DFT results

1. RbEuHf2O6 (P-31m): the free ion's multiplets theoretical free-ion effective moment per f ion at 300 K 3.1 μB
2. Cs2TeOF4 (Cmcm): PBE ΔHf -2.3 eV per atom
3. cesium cobalt palladium fluoride Cs2CoPdF6 (P4/mmm): r2SCAN+U largest atom-resolved magnetic moment 2.62 μB, magnetization 0.00 T, FM stabilisation energy against the most favourable competing order -151 meV per magnetic atom
4. chromium molybdenum fluoride CrMoF6 (Fm-3m): r2SCAN+U calculated band gap 2.7 eV
5. Mg5(OH)10·18H2O (P1): r2SCAN volumetric mass density 1.86 g/cm3, energy relative to the most stable decomposition products 34 meV atom⁻¹, cohesive energy of the solid 3.75 eV per atom
6. Pt5Ga3 intermetallic (Cmmm): PBE volumetric mass density 16.07 g/cm3, energy relative to the most stable decomposition products 8 meV atom⁻¹, cohesive energy of the solid 4.99 eV per atom, density of states at the Fermi level 0.35 per eV per atom
7. lithium manganese osmium oxide Li3Mn2OsO6 (C2/m): r2SCAN+U calculated smallest valence-to-conduction band separation at the same k-point 0.87 eV
8. MgIrPdIn intermetallic (F-43m): PBE ΔHf -0.4 eV per atom
9. TaCu3SeS3 (R3m): HSE06 volume 21 A^3/atom
10. mercuric tungstate (HgWO4) (C2/c): r2SCAN compression modulus 80 GPa; vs observed: bulk modulus 72.7 GPa (powder, high-pressure X-ray diffraction to 16 GPa)
11. layered LiFeO2 (R-3m), element: Li: PBEsol+U+V (each end's U and V by linear response) average potential vs. Li metal for complete Li removal, calculated with PBEsol+U+V 4.33 V
12. ferric orthophosphate (FePO4) (Cc): r2SCAN+U ΔE = E(FM) − E(lowest order, noncollinear included) 15 meV per magnetic atom
13. Ta6Ni8Os8Si7 (Fm-3m), no spin: r2SCAN ΔHf -0.4 eV per atom
14. MnCoAs (Pnma): r2SCAN volume 14 A^3/atom
15. chalcopyrite copper gallium ditelluride: HSEsol magnetization M 0.0 μ_B/atom
16. Rh2Cd2Tl intermetallic (P4/mmm): r2SCAN calculated band gap 0.0 eV
17. titanium osmium silicide TiOsSi (Pnma), spin-unpolarized: r2SCAN ΔHf -0.8 eV per atom
18. cesium indium tin telluride CsInSn2Te6 (P1): r2SCAN magnetization M 0.0 μ_B/atom
19. Be2RbPS (I4mm): r2SCAN calculated smallest valence-to-conduction band separation at the same k-point 2.46 eV
20. ZrRh intermetallic (Pnma): the RPA on formation and cohesion (on PBEsol's orbitals) (remark: from hcp Zr) formation energy in the random phase approximation -0.82 eV per atom
21. cesium phosphide Cs3P7 (R3): HSE06 calculated band gap 1.8 eV
22. rubidium tantalum manganese arsenide Rb3TaMn2As4 (Cm): r2SCAN+rVV10 largest altermagnetic band splitting 1.07 eV, mean altermagnetic band splitting 0.384 eV, energy by which the lowest altermagnetic ordering is favored over its best non-AM competitor -0.1 meV per magnetic atom
23. NiZrF6 (R-3): r2SCAN+U volume 14 A^3/atom
24. magnesium zirconium iodide Mg2ZrI6 (P3m1): HSE06 calculated band gap 1.2 eV